Computed values

compound; space group; case; method; calculated bandgap energy [eV]; experimental value
Bi₂S₂Se; R3̄m; -; rMGGAC; 1.45; -
MgCdSe2; P-4m2; +0.75% biaxial strain in the (100) plane; TASK; 2.93; -
SnCdCu₂Se₂Te₂; Fmm2; -; LDA; 0.00; -
V3Fe; Pm-3n; -2.25% biaxial strain in the (001) plane; HSE06; 0.00; -
ZnPdF₆; R3̄; -; LDA; 1.71; -
GaAs; P4₂/mnm; -; PBEsol; 0.48; GaAs (phase not stated): band gap 1.43 eV (low-temperature grown)
GaCoFeTi; F4̄3m; -; HSE06; 1.03; -
SeOF2; P21/m; -; DD-r2SCANH; 8.11; -
MgRhCuGa; F-43m; on the lattice of MgRhPdGa; optB88-vdW; 0.00; -
Pt₂CaBP; I4mm; in the unit cell of CaCo₂BP; HSE06; 0.00; -
Y₂C₃N₆; C2/m; -; MS1; 2.92; -
tetragonal CuSrO₂; -; +0.8% (001) biaxial strain; LAK; 0.00; CuSrO2 (Cmcm): optical gap 1.42 eV (roughly, for light polarised along the Cu–O chains, at 300 K, by optical absorption and photoreflectance, on a single crystal)
Ca₂NI; P6₃/mmc; 1 GPa; HISS; 3.90; -
TePBr; P3m1; -; HSE06+D3(BJ); 1.19; -
Mo₂PbBaO₆; Fm3̄m; -; HSE06; 0.00; -
Pt₃VY₂; R3̄m; -; PBEsol; 0.00; -
AlBAs₂; R3m; 10 GPa; HSE06; 0.89; -
PdNi; R3̄m; -; HSE06; 0.00; -
VGa₃O₇; R3m; +1% (112̄0) biaxial strain; sX-LDA; 4.97; -
SbSe₂; C2/m; -; HSE06+D3(BJ); 1.11; -
InCu₂Ca₂; Immm; -; r2SCAN+SOC; 0.00; -
Ga₂InBP₄; R3m; -; HISS; 1.27; -
MgAs₂; I4₁22; 3 GPa; HSE06; 1.56; -
ZnLi₂Ba₃; P4/mmm; -; HISS+SOC; 0.00; -
Zn₂Hg₂CdSe₅; R3m; +1.2% (0001) biaxial strain; HISS+SOC; 1.04; -
Sn3ZnO4; Amm2; -1% biaxial strain in the (001) plane; HSE06+D3; 1.23; -
Pt₄Ni₃Al; I4/mmm; -; LAK; 0.00; -
HgCd₂Se₃; Cm; -; LDA; 0.00; -
TlCu₂BSe₄; I4̄; -; rVV10; 0.00; -
MoTaSe₃Te; P3m1; -; r2SCAN+D3(BJ); 0.00; -
Ga5PBi2Sb2; R3m; -; WC; 0.00; -
ZnGePAs; R3m; 2 GPa; OFR2; 0.00; -